PET-OMat-S (machine-learned potential) run on (110)-oriented Ga2Ir3La3 surface [Cmcm], film 7.8 angstroms in thickness finished: surface energy = 0.98 J m⁻²
MACE-MPA-0 (machine-learned potential) run on Ag2TeSe4 [Pbam], Te-site vanadium, 1 in every 4 substituted finished: substitution energy = -1.65 eV
r2SCANh run on FeCsF4 [Pbcm], point defect Rb_Cs, 1 in every 4 substituted (remark: not the ground state) finished: calculated largest energy gap near the Fermi level = 3.061 eV, calculated gap between the highest occupied and lowest unoccupied levels = 3.061 eV, total spin magnetic moment of the cell = 20 μB, highest spin moment of any atom = 4.209 μB
GGA-PBEsol run on (100)-oriented Au6Pd3Mn2 surface [C2/m], film 8.6 angstroms in thickness finished: surface energy = 1.58 J m⁻²
r2SCAN+SOC run on Sn4AuAg9 [P1], middle one of the dopant pairs finished: DOS within ~0.4 eV of E_F = 0.297 states/eV per atom
r²SCAN run on PtRh2Mg5 [Pbam], point defect Ni_Pt, 1 in every 4 substituted finished: DOS within ~0.4 eV of E_F = 0.381 states/eV per atom
HSE run on (110)-oriented Cu5Ni4Co surface [C2/m], film 10.1 angstroms in thickness (remark: doubtful) finished: work function = 4.20 eV
r2SCAN+D3(BJ) run on Sn4TiS10 [P-3m1], point defect In_Sn (site 2 of 2), 1 in every 16 substituted finished: highest spin moment of any atom = 0.131 μB
SevenNet-l3i5 (machine-learned potential) run on La2Pd6Al [P-3m1] (remark: without LO-TO splitting) finished: highest Γ-point phonon frequency = 375 cm^-1
GGA-PBEsol run on cubic GaN, point defect Sc_Ga, 1 in every 16 substituted finished: substitution energy = -1.78 eV
EAM (force field) run on Ti8Co6PdPt [P2/m] finished: maximum zone-centre vibrational frequency of the computational cell = 292.5 cm^-1, mixing energy relative to Ti4Co3Pt and Ti4Co3Pd in the R-3m structure = 0.866 meV/atom
r2SCAN+SOC run on YLa6S8 [I4/mmm], neutral point defect Y_i, supercell size: 30 atoms, reference: pure elements (remark: doubtful: it includes the strain energy of another functional's geometry) finished: ΔE_f = -1.04 eV
r²SCAN run on SnTiZrS6, point defect Br_S (site 1 of 2) in a sheet, 1 in every 24 substituted (remark: doubtful) finished: total spin magnetic moment of the cell = 1 μB
TM run on GdNbO4 [C2/c] finished: highest spin moment of any atom = 6.752 μB
r2SCAN+D3(BJ)-ATM run on Zn2CdRb2O4 [C2/m], neutral point defect H_i, supercell size: 36 atoms, reference: pure elements finished: ΔE_f = 0.92 eV
r2SCAN+rVV10 run on (110)-oriented CuLaCaTe3 surface [P21/m], film 7.7 angstroms in thickness finished: CBM depth below vacuum = 3.06 eV
r²SCAN run on Pb3CdZr5 [P63/mcm], neutral point defect V_Cd, supercell size: 36 atoms finished: mean outward NN displacement Δr around the defect = -0.106 angstrom, maximum host-atom displacement = 0.157 angstrom
GGA-PBEsol run on Mn [P63/mmc], (0001) surface, 9.9 Å film finished: surface energy = 3.03 J m⁻²
r²SCAN run on ScPb2BiO6 [P21/c] finished: cell length a = 5.829 angstrom, b = 5.845 angstrom, cell parameter along the c axis = 10.10 angstrom
r²SCAN run on LuScTa2O8 [P2] finished: θ_D from elastic constants = 427.7 K
r2SCAN+rVV10 run on RhNiAuIn [F-43m], Ga substituting for Au, 1 in 8 finished: substitution energy = -1.46 eV
HSE run on (110)-oriented BiZr2Sc surface [Cmcm], film 8.3 angstroms in thickness finished: work function = 3.44 eV
HSE run on Hf3Sr2BaO9 [P4/mmm] finished: calculated largest energy gap near the Fermi level = 5.256 eV, calculated gap between the highest occupied and lowest unoccupied levels = 5.256 eV
GGA-PBEsol run on Nb3Ta5C8 [P4/mmm], neutral point defect V_C (site 4 of 4), supercell size: 32 atoms finished: DOS within ~0.4 eV of E_F = 0.356 states/eV per atom
r²SCAN run on Al2ZnTa [P4/mmm], neutral point defect Ta_Zn, supercell size: 32 atoms finished: DOS within ~0.4 eV of E_F = 0.368 states/eV per atom
HSE run on Al4Pt3IrY2 [P-4m2], point defect In_Al (site 1 of 3), 1 in every 16 substituted finished: DOS within ~0.4 eV of E_F = 0.433 states/eV per atom
DFT-LDA run on Zn3Ni2Pd, slab cut parallel to the (110) plane, thickness ≈ 8 Å, Mn substituted for the outermost Ni finished: work function = 4.68 eV
r²SCAN run on Ta12RhAuSb2 [Pmm2] finished: mean bond length at the Au site for 12-fold coordination = 2.919 angstrom
HSE06@PBE run on LuLaO3 [P3m1] finished: calculated band gap = 5.97 eV [expt.: LuLaO3 (Pnma): optical gap 5.6 eV (at an unstated temperature, on a single crystal)]
r2SCAN+SOC run on Al3CuAgPt [Pmm2], neutral point defect Pt_Ag, supercell size: 24 atoms finished: DOS within ~0.4 eV of E_F = 0.379 states/eV per atom
HSE run on Al2SiS [I-42d] finished: cell length a = 5.544 angstrom, cell parameter along the c axis = 11.26 angstrom, density = 2.190 g cm⁻³, mean nearest-neighbour distance = 2.409 angstrom, minimum nearest-neighbour distance = 2.404 angstrom
SOGGA run on In3GaZn8La3 [P1], pair in the far arrangement (remark: doubtful: it includes the strain energy of another functional's geometry) finished: pair binding energy (negative = bound) = 0.011 eV